Crystal & Space group & Case & Theory & Result & expt. \\
\hline
orthorhombic Pd$_5$Zr & Cmmm & - & r2SCAN & lattice parameter along the a axis 4.004 Å; b lattice parameter 11.75 Å; c-axis length 4.003 Å; crystallographic density D$_x$ 10.99 g/cm^3; ⟨d$_{NN}$⟩ 2.783 Å & - \\
trigonal ZnMg$_2$O$_3$ & P3m1 & - & r2SCAN & lattice parameter along the a axis 3.267 Å; c-axis length 15.32 Å; crystallographic density D$_x$ 3.799 g/cm^3; ⟨d$_{NN}$⟩ 1.971 Å; d$_{min}$(Mg–first shell) 1.960 Å; longest Mg bond length in the first coordination shell 1.985 Å & - \\
N & P63/mmc & at 1.5 GPa & HSE06+D3 & lattice parameter along the a axis 3.405 Å; crystallographic density D$_x$ 1.316 g/cm^3; ⟨d$_{NN}$⟩ 1.102 Å & N (hex, P63/mmc) at ambient pressure: a = 4.039 Å; N2 (hexagonal, P63/mmc) at ambient pressure: density 0.987 g/cm³ (40 K, X-ray) \\
tetragonal InZnRh$_2$ & P4/mmm & -1% (110) biaxial strain & r2SCAN & lattice parameter along the a axis 3.102 Å; c-axis length 6.094 Å; crystallographic density D$_x$ 10.93 g/cm^3; ⟨d$_{NN}$⟩ 2.628 Å; d$_{min}$(In–first shell) 2.711 Å; longest In bond length in the first coordination shell 3.102 Å & - \\
monoclinic ordered Cd$_{0.2}$Hg$_{0.8}$Se$_{0.6}$Te$_{0.4}$ & Cm & - & r2SCAN & lattice parameter along the a axis 14.87 Å; b lattice parameter 4.495 Å; c-axis length 10.96 Å; crystallographic density D$_x$ 7.361 g/cm^3; ⟨d$_{NN}$⟩ 2.700 Å; angle between the a and c axes of the conventional cell 119.9 degrees & - \\
LaZn2HgSi & Fmm2 & - & r2SCAN & lattice parameter along the a axis 6.046 Å; b lattice parameter 6.053 Å; c-axis length 11.10 Å; crystallographic density D$_x$ 8.148 g/cm^3; ⟨d$_{NN}$⟩ 2.697 Å; mean nearest-neighbour (NN) distance of zinc for a coordination number of 4 2.602 Å & - \\
orthorhombic ordered Ba$_{0.5}$Sr$_{0.5}$PtGaSn$_2$ & Amm2 & - & r2SCAN & lattice parameter along the a axis 6.733 Å; b lattice parameter 6.704 Å; c-axis length 10.95 Å; crystallographic density D$_x$ 8.261 g/cm^3; ⟨d$_{NN}$⟩ 2.754 Å & - \\
L10 PdMn & P4/mmm & - & r2SCAN & lattice parameter along the a axis 2.892 Å; c-axis length 3.559 Å; crystallographic density D$_x$ 9.005 g/cm^3; ⟨d$_{NN}$⟩ 2.710 Å & a = 2.877, c = 3.585 Å (diffraction) \\